Computed values

1. diphosphorus triselenide (P-3m1): PBEsol+D3(BJ) cell volume per atom 20 Å3/atom
2. silicon carbide (P3m1): DFT-HSE06 mass density 3.144 g/cc, average distance from each atom to its closest neighbor 1.820 Å, a 3.071 Å, lattice parameter c 10.38 Å, average distance from the C site to its 4 nearest neighbors 1.855 Å; vs expt.: SiC (4H, P63mc): density 3.22 g/cm³ (298 K, from lattice parameters)
3. Co2 Mo1 Ni3 (P-6m2): MACE-MPA-0 (machine-learned potential) enthalpy of formation 0.1 eV atom⁻¹
4. As4Te3 (R-3m): DFT-r2SCAN second-order elastic constant C33 22.90 GPa, second-order elastic constant C44 26.06 GPa, ν_VRH 0.228, polycrystalline longitudinal sound velocity 3.192 km/s, isotropic aggregate VS 1.895 km/s, elastic Debye temperature θD 209.3 K
5. Co1 Cr1 Pt6 (P4mm), (001) plane strained biaxially by -2%: HSEsol calculated Eg 0.0 eV
6. Co3 Ir2 Si5 (C2/m), uniaxially strained by +1.6% along [100]: MS0 electronic DOS in a window of about ±0.2 eV centered on the Fermi energy 0.410 states/eV per atom
7. Au4 Mg3 Nb1 (P4/mmm), (001) plane strained biaxially by +2%: DFT-r2SCAN strain energy 3.644 meV per atom, average of the two in-plane principal stresses (tension taken as positive) 1.310 GPa
8. Pt1 S2 Se2 Ti1 (P-3m1), (11-20) plane strained biaxially by -2.25%: r²SCAN+rVV10 a 3.521 Å, lattice parameter c 11.06 Å, mass density 6.399 g/cc, average distance from each atom to its closest neighbor 2.453 Å, minimum first-shell coordination distance d_min of Pt 2.473 Å, longest Pt–X distance (X = first-shell neighbor) 2.482 Å
9. hexagonal molybdenum disilicide, uniaxially strained by -3% along [0001]: DFT-PBEsol cell volume per atom 13 Å3/atom; vs expt.: unstrained MoSi2 (I4/mmm): volume 13.42 Å³/atom (diffraction)
10. Al1 N1 Ti2 (P63/mmc), uniaxially strained by +0.8% along [0001]: DFT (LDA) electronic DOS in a window of about ±0.2 eV centered on the Fermi energy 0.465 states/eV per atom
11. orthorhombic perovskite iron(II) titanate: DFT-HSE06 (remark: not the ground state) largest local magnetic moment (spin contribution) 3.673 μ_B; vs expt.: FeTiO3 (ilmenite, R-3): ordered moment 4 μB (for Fe)
12. Ir2AuCu21 (P2/m): PET-OMat-S (machine-learned potential) enthalpy of formation 0.0 eV atom⁻¹
13. Nb1 O4 P1 (C2/c): DFT-PBEsol cell volume per atom 13 Å3/atom
14. C6H6BFO2 (P21/c), (010) plane strained biaxially by +1%: HSE06+D3 a 5.676 Å, cell parameter along the b axis 4.945 Å, lattice parameter c 22.27 Å, mass density 1.487 g/cc, average distance from each atom to its closest neighbor 1.128 Å, minimum first-shell coordination distance d_min of F 1.356 Å
15. S6 Sn1 Ta1 Zr1 (Cm), (001) plane strained biaxially by +1%: HSE06+D3(BJ) calculated Eg 0.0 eV
16. LiIrS2 (P-3m1): TM CBM effective mass 0.56 m_0
17. Ag1 Cs2 F6 Sc1 (Fm-3m): r²SCAN+rVV10 calculated Eg^dir 4.299 eV
18. Ni1 O6 Sr2 U1 (Fm-3m): DFT-PBEsol enthalpy of formation -2.7 eV atom⁻¹
19. C4 Sn1 Ta3 (Pm): WC calculated Eg 0.0 eV
20. Hf3 Mn2 Pd1 (P4/mmm): WC (remark: doubtful: the average over energy may be far from the value at the Fermi level itself, and can even change the other way) electronic DOS in a window of about ±0.2 eV centered on the Fermi energy 0.554 states/eV per atom
21. Hf1 Ni7 (P-6m2): DFT-PBEsol a 5.083 Å, lattice parameter c 4.095 Å, mass density 10.68 g/cc, average distance from each atom to its closest neighbor 2.466 Å
22. La1 Lu2 O6 Y1 (P4/mmm): mBEEF calculated Eg 1.6 eV
23. Bi1 F1 Nb1 O7 Ta1 (Amm2): SevenNet-l3i5 (machine-learned potential) (remark: without LO-TO splitting) top zone-centre optical mode 816 cm⁻¹
24. TlIrS2 (P63/mmc): DFT-HSE06 cell volume per atom 20 Å3/atom